Simulation summary

[HSE06] Cd2ICl3 (Cm): calculated Eg (direct) = 3.399 eV
[PBEsol] In2O3 (C2/m) (remark: without LO-TO splitting): ω_max(Γ) = 627 cm⁻¹ [experimental value: In2O3 (cubic bixbyite, Ia-3): highest zone-centre phonon 636.2 cm⁻¹ (single crystal, 10 K, Raman spectroscopy)]
[PBEsol] K2Cu2SSe (Amm2): electron effective mass = 0.34 m_e
[r²SCAN] GeS2 (I-42d), +2.4% equibiaxial strain in (110): lowest Γ-point phonon frequency excluding acoustic modes (imaginary reported as negative) = 94.36 cm⁻¹
[WC] SrZnInGe2 (Imm2): density of states N(E) averaged over approximately EF ± 0.2 eV = 0.308 states/eV per atom
[PBEsol] NbCuZn (Cmcm): ρ(300 K) = 55.0 μΩ·cm
[r²SCAN] TiIrGe (P-6m2): E_form = -0.75 eV atom⁻¹
[r²SCAN] Nb2Pd (Fmmm): density of states N(E) averaged over approximately EF ± 0.2 eV = 0.679 states/eV per atom, average electron speed at the Fermi level = 5.270 10⁵ m/s
[r²SCAN] AlSbO4 (P2/c), using the AlVO4 cell parameters: average nearest-neighbor distance = 1.838 Å, average distance from the Sb site to its 6 nearest neighbors = 1.949 Å
[PBEsol] Zn3Sc2Os (P4/mmm), on the lattice of Mg3Sc2Os: density of states N(E) averaged over approximately EF ± 0.2 eV = 0.431 states/eV per atom
[r²SCAN] KCsMg2As2 (P4mm): lowest Γ-point phonon frequency excluding acoustic modes (imaginary reported as negative) = 65.55 cm⁻¹, κl,avg (300 K) = 2.599 W/m·K, κL (⊥ c, 300 K) = 3.555 W/m·K, lattice contribution to the c-axis thermal conductivity at 300 K = 0.686 W/m·K, directionally averaged lattice thermal conductivity at 300 K without isotope scattering = 2.626 W/m·K
[r²SCAN+D3(BJ)-ATM] ZrVSb (I4/mmm): volume per atom = 19.3 Å³ per atom
[r²SCAN] LaLuSi2O7 (C2), on the lattice of YLuSi2O7 (remark: without LO-TO splitting): ω_max(Γ) = 1038 cm⁻¹
[EAM (force field)] AuNi7 (Fm-3m): longitudinal wave velocity of the polycrystalline aggregate = 4.907 km s⁻¹, vt (polycrystal) = 2.531 km s⁻¹, elastic Debye temperature θD = 372.3 K
[v2-sregTM] Rh2PdAuNi4Ge4 (I4mm): density of states N(E) averaged over approximately EF ± 0.4 eV = 0.315 states/eV per atom
[HSE12s] Pd2AuIn3 (P-3m1): lowest Γ-point phonon frequency excluding acoustic modes (imaginary reported as negative) = 49.48 cm⁻¹